Calculated properties

crystal  space group  case  experimental value  functional  theoretical smallest direct gap [eV]
ZnSiS₃  Cc  (0 1 0) surface, 16.7 Å film  -  HSE06@PBE  3.107
monoclinic In₂Ge₂O₇  -  (1 1 0) surface, 5.3 Å film  bulk In2Ge2O7 (C2/m): band gap 4.43 eV  HSE06@PBE  3.295
Sb₂SSeTe  R3m  -  -  HSE06@PBE  0.841
CdPb₃O₄  P4mm  ultrathin sheet, 1 layer  -  HSE06@PBE  2.715
ordered SnS₀.₅Se₁.₅  Cm  ultrathin sheet, 3 layers  -  PBEsol+D3  0.878
GeSi₅  P3m1  (11-20) surface, 3.9 Å film, hydrogen-capped  -  GLLB-SC  3.266
zinc-blende Sn₀.₅Ge₀.₅  -  (1 1 0) surface, 10.8 Å film, hydrogen-capped  -  PBE+D3  0.545
ordered In₀.₅Ga₀.₅P₀.₂₅As₀.₇₅  R3m  (11-20) surface, 4.1 Å film  -  LDA  1.707
GaN  -  slab cut parallel to the (10-10) plane, about 8 Å thick, with Al for the outermost Ga  -  PBE0@PBE  3.804
ordered ZrSe₁.₅S₀.₅  Cm  ultrathin sheet, 2 layers  -  PBE0@PBE  1.913
tetragonal HfO₂  -  (1 0 0) surface, 7.2 Å film  bulk HfO2 (phase not stated): smallest direct gap 5.9 eV  LDA  3.666
antifluorite Li2Te  Fm-3m  (111) surface, 11.3 Å film  -  r²SCAN+D3(BJ)  3.706
ordered Mg₀.₅Zn₀.₅O  P3m1  -  Mg0.5Zn0.5O (alloy, P63mc): band gap 4.5 eV (film)  PBE0@PBE  4.339
InAl2N3  Cmc21  (110) surface, 4.9 Å film  -  PBE0@PBE  2.802
rutile TiO2  P42/mnm  (100) surface, 11.5 Å film  bulk TiO2 (rutile, P42/mnm): smallest direct gap 3.2 eV  HSE06  3.629
antifluorite Rb₂Se  -  (1 1 1) surface, 9.2 Å film  -  HSE06@PBE  2.740